{"compound": "BN", "space_group": "#187", "system": "isolated sheet, 1-layer", "method": "HSE", "computed direct band gap [eV]": 6.127, "measured": "BN (hexagonal (h-BN), P63/mmc): smallest direct gap = 6.45 eV (film, doped, 300 K, photocurrent excitation spectroscopy)"}
{"compound": "ordered Zr₀.₅Ti₀.₅O₂ (001) surface", "space_group": "#13", "system": "slab thickness = 10.3 Å", "method": "vdW-DF-C09", "computed direct band gap [eV]": 2.272, "measured": "bulk Zr0.5Ti0.5O2 (alloy, Pbcn): band gap = 3.65 eV (diffuse reflectance at room temperature)"}
{"compound": "SnZnSe2", "space_group": "R3m", "system": "sheet, 3 layers", "method": "HSE03", "remark": "doubtful: the gap is so narrow that the bands may be crossed or inverted", "computed direct band gap [eV]": 0.474}
{"compound": "NiAs-type MgTe (101̄0) surface", "space_group": "#194", "system": "slab thickness = 14.7 Å", "method": "AM05", "computed direct band gap [eV]": 1.480, "measured": "bulk MgTe (F-43m): band gap = 3.6 eV"}
{"compound": "O₂Sn (0001) surface", "space_group": "#154", "system": "slab thickness = 8.4 Å", "method": "GGA-PBE", "computed direct band gap [eV]": 1.991, "measured": "bulk O2Sn (P42/mnm): band gap = 3.6 eV (300 K, optical)"}
{"compound": "O₃Sc₂ (100) surface", "space_group": "#12", "system": "slab thickness = 5.6 Å", "method": "HSE", "computed direct band gap [eV]": 5.532, "measured": "bulk O3Sc2 (Ia-3): band gap = 6.0 eV (approximate)"}
{"compound": "GaLiSSe (100) surface", "space_group": "#31", "system": "slab thickness = 7.8 Å", "method": "HSE06@PBE", "computed direct band gap [eV]": 3.281}
{"compound": "GeS₂", "space_group": "#154", "method": "LDA", "computed direct band gap [eV]": 1.672}
{"compound": "MoSeTe", "space_group": "#164", "system": "isolated sheet, 1-layer", "method": "rSCAN", "computed direct band gap [eV]": 1.378}
{"compound": "BiSbTe3", "space_group": "R3m", "system": "sheet, 2 layers", "method": "SCAN", "computed direct band gap [eV]": 0.492}
{"compound": "AlAs₃Ga₂In₃P₃ (010) surface", "space_group": "#8", "system": "slab thickness = 18.3 Å", "method": "HSE06@PBE", "computed direct band gap [eV]": 1.525}
{"compound": "ordered InTe₀.₅Se₀.₅", "space_group": "#160", "system": "isolated sheet, 2-layer", "method": "PBE+D3(BJ)", "computed direct band gap [eV]": 0.914}